DFT results

monoclinic Cr2CuS2Te2 [Cm], -2.25% equibiaxial strain in (100), other strain components zero by MACE-MPA-0 (machine-learned potential) => elastic strain energy 10.04 meV per atom, average in-plane stress (σxx + σyy)/2 (tensile > 0) -3.554 GPa
trigonal AsGa3N2 [P3m1] by r2SCAN meta-GGA (remark: doubtful: it includes the strain energy of another functional's geometry) => heat of formation -0.27 eV atom⁻¹
Sn3Si5C4Ge4 [Pm] by TPSS => density of states N(E) averaged over approximately EF ± 0.4 eV 0.286 states/eV per atom
tetragonal Cd2InO2Sb [I4/mmm], under 5 GPa pressure by DFT (PBEsol) => a-axis lattice constant 4.295 Å, lattice parameter c 11.38 Å, density ρ 7.804 g/cm3, avg. NN distance rNN 2.338 Å, shortest Cd nearest-neighbour distance 2.254 Å, distance from cadmium to the furthest atom in its first coordination sphere 2.254 Å
tetragonal C2CrTa [P4/mmm] by revPBE => atomic volume 10.5 Å3/atom
spinel-type Al2HgSe4 by PET-OMAD-S (machine-learned potential) => lowest optical phonon frequency at Γ (imaginary shown as negative) 54.52 cm^-1
orthorhombic CeO6Th2 [Immm], +1.6% [001] uniaxial strain by r2SCAN meta-GGA (remark: doubtful) => electron effective mass 5.89 m₀
monoclinic S3Se7Sn5 [Cm], under +1.2% shear between [010] and [100] by PET-OMAD-S+D3(BJ) (machine-learned potential) => elastic strain energy 0.391 meV per atom, shear component of the stress tensor 0.443 GPa
tetragonal FeO6Sr2Ta [P4/mmm] by r2SCAN meta-GGA => atomic volume 12.7 Å3/atom; vs experimental value: FeO6Sr2Ta (P21/c): volume 12.57 Å³/atom (diffraction)
LaTiAl2O6 [I-42m] by MACE-MPA-0 (machine-learned potential) (remark: without LO-TO splitting) => highest-frequency Γ mode without LO–TO splitting 766 cm^-1
trigonal AgCr2K3O8 [P-3m1] by HSE06 hybrid DFT => calculated E_gap 3.44 eV
tetragonal HfO4Ti [P-42_1m] by AM05 => hole effective mass (harmonic mean over directions) 2.480 m₀
orthorhombic AsBrInTl [Fmmm] by PET-OMat-S (machine-learned potential) => heat of formation -0.35 eV atom⁻¹
rhombohedral GaO3Sc [R32], constrained to the GaAlO3 lattice by DFT (PBEsol) => avg. NN distance rNN 1.891 Å, average distance from the Sc site to its 6 nearest neighbors 2.009 Å
α-SnO [P4/nmm] by PBEsol+D3(BJ) => density of states N(E) averaged over approximately EF ± 0.2 eV 0.082 states/eV per atom
hexagonal PbS2Zn [P6_3mc] by rVV10 => polycrystalline shear modulus in the Voigt-Reuss-Hill approximation 16.14 GPa, VRH Young's modulus 43.30 GPa, elastic constant C11 73.84 GPa, elastic constant C12 36.88 GPa, elastic constant C13 25.80 GPa
monoclinic Ge2Si3 [C2/m], +2% equibiaxial strain in (001), other strain components zero by GFN1-xTB (tight binding) => hole effective mass (harmonic mean over directions) 0.216 m₀, elastic strain energy 9.853 meV per atom, average in-plane stress (σxx + σyy)/2 (tensile > 0) 3.241 GPa
trigonal Al3NiPt [P3m1] by DFT-LDA (remark: doubtful: it includes the strain energy of another functional's geometry) => heat of formation -0.82 eV atom⁻¹
hexagonal AlGaIn2O6 [P-6m2] by DFT (PBEsol) => calculated Eg^dir 2.107 eV
tetragonal Co2Si [I4/mmm] by r2SCAN meta-GGA => magnetization M 0.65 μ_B/atom
orthorhombic BrClO5Pb3W [Cmcm], biaxially strained by -3% in the (010) plane by DFT (PBE) (remark: doubtful) => electron effective mass 1.43 m₀
B20 NiSi by MACE-MPA-0 (machine-learned potential) => B0 188 GPa; vs experimental value: bulk modulus 161 GPa (powder, diamond anvil cell XRD at room temperature)
hexagonal HgS [P6_3mc], biaxially strained by -1.5% in the (10-10) plane by Stillinger-Weber (force field) => elastic strain energy 3.680 meV per atom, average in-plane stress (σxx + σyy)/2 (tensile > 0) -1.573 GPa
hexagonal C2SiTi [P6_3mc], +0.8% [0001] uniaxial strain by DFT (PBE) => calculated Eg^dir 1.033 eV